## YScInN3 [P3m1]
PET-OMAD-S (machine-learned potential) results
enthalpy of formation: -1.24 eV per atom

## rhombohedral B4Co3O12Y [R32]
PBE+U results
magnetization M: 0.00 μB/atom

## InBNAs [Pmm2]
LDA results
density of states within about 0.2 eV of the Fermi energy: 0.286 states/eV per atom
mean Fermi velocity ⟨vF⟩: 6.416 10⁵ m/s

## trigonal AsK2SbSn2 [P3m1], under uniaxial strain of +1% in the [1-100] direction
PET-OMAD-S+D3(BJ) (machine-learned potential) results
energy relative to the unstrained structure: 0.347 meV/atom
axial stress under uniaxial loading (tensile positive): 0.364 GPa

## orthorhombic O3SnSr [Imma]
GGA-PBEsol results
calculated band gap: 1.93 eV
expt.: O3SnSr (orthorhombic perovskite, Pnma): band gap 4.27 eV (indirect)

## rhombohedral ordered Ge0.9Si0.1 [R3m], strained +0.75% in shear between [1-100] and [0001]
GFN1-xTB (tight binding) results
energy relative to the unstrained structure: 0.130 meV/atom
tangential stress: 0.231 GPa

## hexagonal GaN [P6_3/mmc]
rev-vdW-DF2 results
remark: doubtful: the result may have an error that comes from the set-up or the analysis
C11: 334.2 GPa
C12: 213.7 GPa

## monoclinic GeSe12Si2Sn3 [P2], under 2.5 GPa
GGA-PBE results
CBM effective mass: 0.68 m₀

## rhombohedral BeHgS2 [R3m]
GW (G0W0@PBE) results
calculated minimum direct energy gap: 1.609 eV

## Ir5B4 [P63/mmc]
GGA-PBEsol results
calculated density: 16.88 g/cm3
mean nearest-neighbour distance: 2.134 angstrom
a-axis length: 3.498 angstrom
lattice parameter c: 18.64 angstrom
average distance from the Ir site to its first coordination shell: 2.241 angstrom

## tetragonal Ge2Th [I4_1/amd]
r²SCAN results
a-axis length: 4.039 angstrom
lattice parameter c: 16.86 angstrom
calculated density: 9.112 g/cm3
mean nearest-neighbour distance: 2.733 angstrom
d_min(Ge–first shell): 2.519 angstrom
distance from germanium to the furthest atom in its first coordination sphere: 2.709 angstrom
expt.: a = 4.106, c = 14.193 Å (α (α-ThSi2 type), x-ray diffraction); Ge2Th (orthorhombic): density 8.64 g/cm³

## rutile HfO2
LDA results
volume: 12.1 Å³ per atom
expt.: HfO2 (P21/c): volume 11.53 Å³/atom (diffraction)

## rhombohedral BInSb2 [R3m]
optB88-vdW results
enthalpy of formation: 0.44 eV per atom

## Al2Cu [P-3m1], +4.5% biaxial strain in the (11-20) plane
PET-OMat-S (machine-learned potential) results
lowest q = 0 optical phonon frequency ν_opt (minus sign if imaginary): 125.6 cm⁻¹

## tetragonal C2Co6MgTi [P4/mmm], under uniaxial strain of +2% in the [100] direction
GGA-PBEsol results
calculated band gap: 0.00 eV

## orthorhombic CuSbSe2 [Immm]
rev-vdW-DF2 results
remark: doubtful: it includes the strain energy of another functional's geometry
energy difference ΔE with respect to the P4mm phase: 86.14 meV/atom

## Fe2Co3Ni3 [Pmmm]
PET-OMat-S (machine-learned potential) results
lowest q = 0 optical phonon frequency ν_opt (minus sign if imaginary): 148.8 cm⁻¹

## rhombohedral C2SiZr [R3m]
MACE-MPA-0+D3(BJ) (machine-learned potential) results
volume: 13.1 Å³ per atom

## tetragonal MnO6Pb2Ti [P4/mmm], under uniaxial strain of -2.4% in the [110] direction
LDA results
magnetization M: 0.30 μB/atom

## orthorhombic O4TiV [Cmmm], (100)-plane biaxial strain: +0.75%
GGA-PBE results
density of states within about 0.2 eV of the Fermi energy: 0.506 states/eV per atom
degree of spin polarisation around EF: 99.79 %
maximum atom-resolved spin moment: 0.957 Bohr magnetons
energy relative to the unstrained structure: 1.805 meV/atom
mean in-plane stress σ∥ (positive = tensile): 3.995 GPa

## tetragonal O3SrTi, (001)-plane biaxial strain: -3.6%
rigid-ion Morse (force field) results
remark: doubtful
volume: 11.7 Å³ per atom
expt.: unstrained O3SrTi (I4/mcm): volume 11.84 Å³/atom (diffraction)

## monoclinic Ge4Si2Ta3 [C2], strained +0.75% in shear between [010] and [001]
optB86b-vdW results
density of states within about 0.2 eV of the Fermi energy: 0.385 states/eV per atom

## Na3NbS4 [I-43m]
HSE06@PBE results
calculated band gap: 2.94 eV

## monoclinic Se2TaTe2Zr [P2/m]
GGA-PBEsol results
enthalpy of formation: -0.82 eV per atom